Compound; Symmetry; System; lab value; Method; Calculated band gap [eV]
GaAlN2; P3m1; +1% biaxial strain in the (0001) plane, other dimensions held; -; HSE06@PBE; 3.97
orthorhombic Mo2NbO8Ti; Immm; lattice parameters set to TiV2NbO8 values; -; PBEsol; 0.00
tetragonal silicon carbide; I-4m2; -; SiC (8-layer polytype, P63mc): band gap = 2.8 eV (optical); PBEsol; 0.00
cubic AlN4Y3; P-43m; -; -; rSCAN; 1.03
monoclinic AgCu2Ni; P2_1/m; -; -; PBEsol; 0.00
cubic SrZrO3; Pm-3m; -; -; r2SCAN; 3.94
orthorhombic Al2AsInP2; Imm2; -; -; HSE06@PBE; 2.04
beta-silicon nitride; -; -; Si3N4 (amorphous): band gap = 5.0 eV (298 K); HSE06@PBE; 5.72
trigonal HfMoSe2Te2; P3m1; -; -; r²SCAN+rVV10; 0.00
monoclinic PZT 50/50; Cm; -; -; HSE06; 3.93
hexagonal gallium(II) sulfide; P-6m2; (0001)-plane biaxial strain: +3%; unstrained GaS (phase not stated): band gap = 2.5 eV (indirect, bulk); PBE0; 2.39
orthorhombic lead(II) fluoride; -; (010)-plane biaxial strain: +1%; unstrained PbF2 (phase not stated): band gap = 5.8 eV (300 K); PBE; 4.31
InB2N3; C2/m; -; -; HSE06; 1.31
tetragonal ordered Ge0.1Si0.9; I-4m2; uniaxially strained by +1.6% along [100], zero transverse strain; -; r2SCAN; 0.60
cubic Cs2F6Pb; Fm-3m; under 2 GPa pressure; -; PBE; 3.92
Si5C7; Amm2; at 0.5 GPa; -; SCAN; 0.00